{"compound": "Ga3NAs2", "space_group": "P3m1, #156", "system": "+2.4% (10-10) biaxial strain, out-of-plane dimension fixed", "method": "HSE06", "calculated band gap [eV]": 0.0}
{"compound": "Cs2SnHgBr6", "space_group": "R-3, #148", "system": "ε_biax = +1.2% in the (0001) plane", "method": "HSE06", "calculated smallest direct gap [eV]": 1.779, "energy relative to the unstrained cell [meV/atom]": 1.056, "mean in-plane stress, positive in tension [GPa]": 0.375}
{"compound": "Ca2FeH6", "space_group": "Fm-3m, #225", "method": "r²SCAN", "mean electron mass [electron masses]": 1.08}
{"compound": "Sc3SiN", "space_group": "P4/mbm, #127", "method": "HSE06", "calculated band gap [eV]": 0.0}
{"compound": "Mg2Ge2PBi3", "space_group": "C2", "system": "+6.75% shear strain between [001] and [010]", "method": "r²SCAN", "energy relative to the unstrained cell [meV/atom]": 8.556, "shear stress [GPa]": 1.353}
{"compound": "BiTe2", "space_group": "C2/m, #12", "method": "r²SCAN", "mean distance from the Bi site to its 5 nearest neighbours [Å]": 3.123}
{"compound": "SnGe5Si2", "space_group": "Cmm2, #35", "system": "ε_biax = +1.5% in the (001) plane", "method": "GFN1-xTB (tight binding)", "volume [Å³ per atom]": 25}
{"compound": "15R-SiC", "space_group": "R3m", "system": "+1.6% biaxial strain in the (11-20) plane", "experimental value": "unstrained SiC (15R, R3m): a = 3.07 Å (298 K), density = 3.24 g/cm³ (298 K, from lattice parameters)", "method": "HSE06", "lattice constant a [Å]": 3.107, "lattice constant c [Å]": 38.31, "density [g/cm³]": 3.152, "mean distance to the nearest neighbour [Å]": 1.891, "shortest distance from Si to its first shell of neighbours [Å]": 1.890, "longest distance from Si to its first shell of neighbours [Å]": 1.917}
{"compound": "LaYSe4", "space_group": "C2/m, #12", "method": "r²SCAN", "static permittivity": 13}
{"compound": "HfMo2Si2C5", "space_group": "P3m1, #156", "method": "r²SCAN", "energy of formation [eV per atom]": 0.1}
{"compound": "CsGaH4", "space_group": "F-43m, #216", "method": "LDA", "calculated smallest direct gap [eV]": 4.194}
{"compound": "Nb2Se5", "space_group": "C2/m, #12", "method": "r²SCAN", "mean distance from the Se site to its first shell of neighbours [Å]": 2.439}
{"compound": "IrAsTe", "space_group": "Pmn21", "system": "+2% biaxial strain in the (100) plane, other dimensions held", "method": "r²SCAN", "remark": "without LO-TO splitting", "top optical phonon [cm⁻¹]": 248}
{"compound": "Mg6AgSn", "space_group": "P4/mmm", "system": "on the lattice of Mg6InSn", "method": "optB88-vdW", "density of states within about 0.2 eV of the Fermi level [states/eV per atom]": 0.383}
{"compound": "Ba2ZrTiN4", "space_group": "I-4, #82", "method": "optB88-vdW", "lowest optical phonon at the zone centre (negative if imaginary) [cm⁻¹]": 78.89}
{"compound": "Ba8Ge2AsP", "space_group": "I4/mmm, #139", "method": "HSE06", "longitudinal speed of sound in a polycrystal [km/s]": 3.082, "transverse speed of sound in a polycrystal [km/s]": 1.675, "elastic Debye temperature [K]": 161.2}
{"compound": "Y2CuSn", "space_group": "P4/mmm", "method": "WC", "remark": "doubtful: it includes the strain energy of another functional's geometry", "energy of formation [eV per atom]": -0.5}
{"compound": "Nb3CoAl3Ga2", "space_group": "P-62m, #189", "method": "HSE06", "net moment [μB per atom]": 0.2}
{"compound": "Mg3Zn2O5", "space_group": "C2/m, #12", "system": "ε_biax = +0.75% in the (010) plane", "method": "r²SCAN", "lowest optical phonon at the zone centre (negative if imaginary) [cm⁻¹]": 136.4}
{"compound": "double perovskite Cs2NaInBr6", "method": "r²SCAN", "static permittivity": 8}
{"compound": "ilmenite-type MgSnO3", "method": "r2SCAN+D3(BJ)", "mean electronic relative permittivity": 3.557, "long-wavelength refractive index (mean over directions)": 1.886, "birefringence (extraordinary less ordinary index)": -0.088}
{"compound": "Cs2MnCl4Br2", "space_group": "I4/mmm, #139", "method": "r²SCAN", "energy of formation [eV per atom]": -1.7}
{"compound": "SrNbNO2", "space_group": "I4cm, #108", "system": "under uniaxial strain of +1% in the [110] direction", "experimental value": "unstrained SrNbNO2 (perovskite, I4/mcm): band gap = 1.8 eV (powder, UV-vis diffuse reflectance spectroscopy)", "method": "r2SCAN0", "calculated smallest direct gap [eV]": 3.885, "energy relative to the unstrained cell [meV/atom]": 1.046, "uniaxial stress, positive in tension [GPa]": 2.541}
{"compound": "hcp Au", "space_group": "P63/mmc, #194", "experimental value": "Au (Fm-3m): resistivity = 2.4 μΩ cm (bulk value), electron–phonon coupling constant = 0.13 (femtosecond pump-probe reflectivity); Au (fcc, Fm-3m): resistivity = 2.22 μΩ cm", "method": "PBEsol", "resistivity from phonons at 300 K (in the basal plane) [μΩ cm]": 2.863, "resistivity from phonons at 300 K (along c) [μΩ cm]": 3.101, "electron-phonon coupling constant λ": 0.207, "electrons' mean free path at 300 K [nm]": 29.38}
{"compound": "CsRb2TcO4", "space_group": "I-4, #82", "method": "HISS", "calculated smallest direct gap [eV]": 3.262, "shear modulus (Hill average) [GPa]": 9.14, "Young's modulus (Hill average) [GPa]": 24.71, "elastic constant C11 [GPa]": 61.28, "elastic constant C12 [GPa]": 20.23, "elastic constant C13 [GPa]": 24.08}
{"compound": "HfRh2Ga", "space_group": "I4/mmm, #139", "method": "HISS", "lowest optical phonon at the zone centre (negative if imaginary) [cm⁻¹]": 143.8}
{"compound": "SnSi2", "space_group": "I41/amd, #141", "system": "ε_biax = -1.5% in the (001) plane", "method": "r²SCAN", "lattice constant a [Å]": 4.039, "lattice constant c [Å]": 17.75, "density [g/cm³]": 4.011, "mean distance to the nearest neighbour [Å]": 2.448, "shortest distance from Si to its first shell of neighbours [Å]": 2.390, "longest distance from Si to its first shell of neighbours [Å]": 2.564}
{"compound": "Ba3As6N8O6", "space_group": "P-3", "method": "LDA", "mean electron mass [electron masses]": 0.40}
{"compound": "Hg4SSe2Te", "space_group": "R3m, #160", "method": "PBEsol+D3(BJ)", "calculated band gap [eV]": 0.0}
{"compound": "Rb4PdPtH4", "space_group": "Cmmm, #65", "method": "r2SCAN+SOC", "hole mass (harmonic mean over directions) [m_e]": 0.725}
{"compound": "Sn2TeSe6", "space_group": "P-31m, #162", "method": "SCAN", "remark": "doubtful: it includes the strain energy of another functional's geometry", "energy of formation [eV per atom]": -0.2}
{"compound": "Pt3Ag", "space_group": "C2/m, #12", "method": "r²SCAN", "lattice constant a [Å]": 4.792, "lattice constant b [Å]": 2.770, "lattice constant c [Å]": 9.568, "density [g/cm³]": 18.39, "mean distance to the nearest neighbour [Å]": 2.767, "mean distance from Pt to its 12 nearest neighbours [Å]": 2.804}